Simulation summary

compound; space group; case; experiment; theory; remark; result
Ti2NbCN2(10-10); P-3m1; 10.6 Å film; -; GGA-PBE; -; computed band gap 0.00 eV
zirconium sulfocarbide MAX phase; -; point defect Se_S, 1 in 8; -; GGA-PBEsol; -; density of states within about 0.4 eV of the Fermi level 0.225 states/eV per atom
In3P2Sb; Imm2; (010) surface, 12.9 Å film; -; PBEsol+D3(BJ); -; ionization energy 4.48 eV
NbW; P21/m; (001) surface, 21.2 Å film; -; GGA-PBEsol; doubtful: it includes the strain energy of another functional's geometry; surface energy 3.00 J/m2
ordered PtGe0.5Si0.5; -; (100) thin film, about 8 Å thick ({110} on the underlying tetragonal axes), with Sn for the outermost Ge; -; PW91; -; computed band gap 0.00 eV
SnGe2SSe2(11-20); P3m1; 4.0 Å film; -; HSE03; -; computed smallest direct gap 1.806 eV
defect chalcopyrite CdGa2Se4; I-4; -; band gap 2.43 eV (defect chalcopyrite, 298 K); GGA-PBE; -; "computed widest gap near the Fermi level 1.425 eV; computed gap between filled and empty levels 1.425 eV"
caesium triiodide(001); Pnma; 15.1 Å film; bulk CsI3 (Pnma): band gap 1.79 eV (single crystal); HSE06@PBE; -; computed smallest direct gap 2.790 eV